Computed values

| Compound | Space group | System | Functional | Calculated direct band gap [eV] | expt. |
|---|---|---|---|---|---|
| CdFe2O4 | I41/amd | - | PBEsol+U | 1.607 | CdFe2O4 (alloy, Fd-3m): smallest direct gap 2.1 eV (film, 130 nm, optical absorption) |
| LaYLu2O6 | P4/mmm | - | DFT (LDA) | 1.163 | - |
| CSiO4 | F-43m | - | DFT (r2SCAN) | 6.316 | - |
| LaAgO2 | R-3m | at 5 gigapascals | HSE06@PBE | 4.356 | - |
| YAgO2 | P63/mmc | biaxially strained by +2.4% in the (0001) plane | HSE06@PBE | 4.255 | - |
| ordered GaP0.75As0.25 | Amm2 | at 3 gigapascals | GW (G₀W₀@PBEsol) | 1.999 | - |
| BaGeO2 | - | two-dimensional (2D) nanosheet | rev-vdW-DF2 | 1.893 | - |
| 2H-zinc monoselenide | - | uniaxial [0001] strain of +1%, laterally clamped | HSE06@PBE | 2.347 | unstrained ZnSe (wurtzite, P63mc): band gap 2.8 eV (0 K, direct) |
| Al4TeSe2S | - | sheet, +6% biaxial strain in its plane | PBE+D3(BJ) | 1.535 | - |
| Cs2ZnS2 | Ibam | biaxially strained by +4.5% in the (001) plane | PBE+D3(BJ) | 2.586 | - |
| InGa2Al3As6 | Cm | -0.5% biaxial strain in the (001) plane | revPBE+D3(BJ) | 0.760 | - |
| scandium orthoaluminate | R3c | - | DFT (PBE) | 4.758 | - |
| ordered Mg0.5Zn0.5O | R-3m | uniaxial strain ∥ [0001]: -1% | HSE06@PBE | 4.920 | Mg0.5Zn0.5O (alloy, P63mc): band gap 4.5 eV (film) |
| thallium bismuth ditelluride | R-3m | - | PBE0@PBE | 1.201 | - |
| In2AlGaO6 | Cm | -4.5% (100) biaxial strain, out-of-plane dimension fixed | DFT (r2SCAN) | 3.296 | - |
| ZnSnO3 | R-3 | on the lattice of ZnGeO3 | HSE06@PBE | 4.217 | unstrained ZnSnO3 (R-3): band gap 3.7 eV (powder, optical absorption) |